Computed values

According to r²SCAN+rVV10, Ag2MgSnTe4 (I-42m) has a B_0 of 43 GPa.
According to r²SCAN, Sc2VB6 (P6/mmm) has a B_0 of 211 GPa.
According to r²SCAN, θ-Fe4Al13 (C2/m) has a B_0 of 127 GPa.
According to r²SCAN, BaMgPF (P4/nmm) has a B_0 of 52 GPa.
At the r²SCAN level, La3Mg2Cu4 (C2/m) shows a B_0 of 51 GPa.
At the r²SCAN level, La2Pd6In (P-3m1) shows a B_0 of 105 GPa.
At the r²SCAN level, Rh4Ge3Si (Pm) shows a B_0 of 177 GPa.
At the r²SCAN level, Y2TaC2 (C2/c) shows a B_0 of 124 GPa.
At the r²SCAN+rVV10 level, Cs2Cd2Te2S (C2/m) shows a B_0 of 21 GPa.
According to r²SCAN, Y3Ru2Pd (P4/mmm) has a B_0 of 111 GPa.
According to r²SCAN, YFe5P3 (Pnma) has a B_0 of 127 GPa.
At the r²SCAN+rVV10 level, TlLuTe2 (R-3m) shows a B_0 of 38 GPa.
According to r²SCAN, Au2AgIn (Pmmn) has a B_0 of 112 GPa.
In the lab, ZnS (P63mc) shows a bulk modulus of 76 GPa (single crystal). At the r²SCAN level, hexagonal ZnS shows a B_0 of 78 GPa.
At the r²SCAN+rVV10 level, SrTeSe2 (Pm) shows a B_0 of 34 GPa.
At the r²SCAN+rVV10 level, CsErZnSe3 (Cmcm) shows a B_0 of 30 GPa.